{"compound": "CuMo₂Ru", "space_group": "P4mm", "method": "PBEsol", "unit-cell parameter a [Å]": 3.165, "c-axis length [Å]": 5.575}
{"compound": "Ba₃BiO₉Sc₂", "space_group": "P3̄m1", "system": "neutral barium monovacancy (VBa) (site 2 of 2), 30-atom cell, from the pure elements", "method": "PBEsol", "defect formation enthalpy ΔHf [eV]": 9.5}
{"compound": "HfNi₉Ti₈", "space_group": "P31m", "method": "PBEsol", "V/N [Å³ per atom]": 13}
{"compound": "vanadyl molybdate", "space_group": "P4/n", "system": "magnesium replacing molybdenum (Mg_Mo), 1 in 4", "method": "HSE06", "net magnetic moment of the simulation cell (spin only) [μ_B]": 0.000, "highest spin moment of any atom [μ_B]": 0.000}
{"compound": "zinc-blende GeSi", "system": "selenium replacing silicon (SeSi), 1 in 27", "method": "PBEsol", "theoretical HOMO-LUMO gap [eV]": 0.000}
{"compound": "NbB2", "space_group": "P63/mmc", "method": "PBEsol+DMFT", "theoretical bandgap energy [eV]": 0.0, "measured": "NbB2 (P6/mmm): band gap 0 eV (a metal, no gap)"}
{"compound": "MoN₂Nb", "space_group": "P6̄m2", "system": "neutral nitrogen monovacancy (VN), 36-atom cell", "method": "HSE06", "density of states within about 0.4 eV of the Fermi energy [states/eV per atom]": 0.259}
{"compound": "Ge₂SbSe₃", "space_group": "P1̄", "system": "neutral selenium monovacancy (VSe) (next to 3 Ge), 36-atom cell, from the pure elements", "method": "PET-OMat-S (machine-learned potential)", "remark": "doubtful: it includes the strain energy of another functional's geometry", "defect formation enthalpy ΔHf [eV]": 1.3}
{"compound": "ZrTaO4", "space_group": "P21/c", "system": "(001) surface, 10.5 Å film", "method": "LDA", "E_vac − E_VBM [eV]": 4.6}
{"compound": "Hf2CSe", "space_group": "R3m", "method": "HSE03", "density of states within about 0.2 eV of the Fermi energy [states/eV per atom]": 0.111}
{"compound": "Mo₂S₈WZr", "space_group": "P3m1", "system": "neutral molybdenum monovacancy (VMo) (site 1 of 2), 36-atom cell", "method": "LDA", "remark": "doubtful: the cells may differ in a second way, such as a distortion that only some of them made, so their differences needn't come from the stated change", "density of states within about 0.4 eV of the Fermi energy [states/eV per atom]": 0.191}
{"compound": "B₂Ba₂ClO₆Y", "space_group": "P2₁/m", "system": "neutral oxygen monovacancy (VO) (site 3 of 4), 48-atom cell", "method": "GW (G0W0 from r²SCAN)", "remark": "doubtful", "theoretical widest band gap in the vicinity of the Fermi level [eV]": 3.922}
{"compound": "TiFeP", "space_group": "P-62m", "system": "(10-10) surface, 20.4 Å film", "method": "PBEsol", "mean nearest-neighbour (NN) spacing [Å]": 2.341, "distance between the top and bottom atomic planes of the slab [Å]": 19.37, "minimum distance between any two atoms [Å]": 2.237}
{"compound": "Ca₂Cu₄MgSi₃", "space_group": "C222", "system": "titanium replacing calcium (TiCa), 1 in 6", "method": "HISS", "density of states within about 0.4 eV of the Fermi energy [states/eV per atom]": 0.317}
{"compound": "Ag3Te", "space_group": "I4/mmm", "method": "r²SCAN", "V/N [Å³ per atom]": 21}
{"compound": "C₅W₃Zr₃", "space_group": "Cm", "method": "revTPSS", "density of states within about 0.4 eV of the Fermi energy [states/eV per atom]": 0.375}